{"formula": "chalcopyrite silver aluminum telluride", "case": "+1.6% biaxial strain in the (110) plane", "xc": "MACE-MPA-0+D3(BJ) (machine-learned potential)", "energy relative to the unstrained cell [meV/atom]": 3.259, "mean in-plane stress, positive in tension [GPa]": 1.077}
{"formula": "ZnAt2", "sg": "P-3m1, trigonal", "xc": "rVV10", "lowest optical phonon at the zone centre (negative if imaginary) [cm⁻¹]": 36.67}
{"formula": "Y2Rh2In", "sg": "Immm, orthorhombic", "xc": "PET-OMat-S (machine-learned potential)", "formation energy [eV/atom]": -0.78}
{"formula": "rock-salt CsF", "sg": "Fm-3m", "experimental value": "volume 27.11 Å³/atom (diffraction)", "xc": "LDA", "volume [Å³/atom]": 24.4}
{"formula": "Ba2HFCl2", "sg": "P-4m2, tetragonal", "xc": "PBEsol", "bulk modulus [GPa]": 43}
{"formula": "Ti3Ru4Ir", "sg": "R-3m, rhombohedral", "xc": "PET-MAD-S 1.6 (machine-learned potential)", "elastic constant C44 [GPa]": 80.57, "Poisson's ratio (Hill average)": 0.367, "longitudinal speed of sound in a polycrystal [km/s]": 5.070, "transverse speed of sound in a polycrystal [km/s]": 2.322, "elastic Debye temperature [K]": 320.7}
{"formula": "Ba4RhAsBrCl", "sg": "P2/m, monoclinic", "case": "+2% uniaxial strain along [010]", "xc": "r2SCAN+D3(BJ)", "computed band gap [eV]": 1.09}
{"formula": "α-zinc pyrovanadate", "case": "-1.5% uniaxial strain along [001]", "xc": "PBEsol", "remark": "without LO-TO splitting", "highest zone-center phonon [cm-1]": 965}